Crystal & Symmetry & System & Functional & Remark & Formation energy [eV per atom] & experimental value \\
\hline
RhCuAl2 & Fm-3m & - & DFT-LDA & - & -0.6 & - \\
L12 NbZn$_{3}$ & - & - & DFT (PBEsol) & - & -0.2 & - \\
tetragonal Cu1 Ru1 Ti2 & P4/mmm & - & DFT (PBEsol) & - & -0.4 & - \\
half-Heusler TiPtGe & F-43m & - & LAK & - & -1.0 & - \\
cubic Cu3 Sn1 & Pm$\bar{3}$m & - & PET-OMAD-S (machine-learned potential) & - & 0.0 & Cu3 Sn1 (orthorhombic Cu3Ti type, Pmmn): formation enthalpy -32.8 kJ/mol \\
trigonal Ag2 Cd1 S2 & P$\bar{3}$m1 & - & DFT-LDA & doubtful: it includes the strain energy of another functional's geometry & -0.2 & - \\
γ-TiAl & P4/mmm & - & PET-OMAD-S (machine-learned potential) & - & -0.4 & formation enthalpy -72.7 kJ/mol \\
trigonal Au1 Pd1 Sb1 Sn1 & P3m1 & - & r2SCAN meta-GGA & - & -0.3 & - \\
tetragonal B1 C2 Sc2 & I4/mmm & - & AM05 & - & -0.6 & - \\
rhombohedral Ag1 Bi1 Te2 & R$\bar{3}$m & - & DFT (PBEsol) & - & -0.1 & - \\
antifluorite Rh$_{2}$P & - & - & SevenNet-0 (machine-learned potential) & - & -0.7 & - \\
B1 PbS & - & started as Pmmn & PET-OMAD-S (machine-learned potential) & - & -0.6 & formation enthalpy -100 kJ/mol, or -0.518 eV/atom (298 K) \\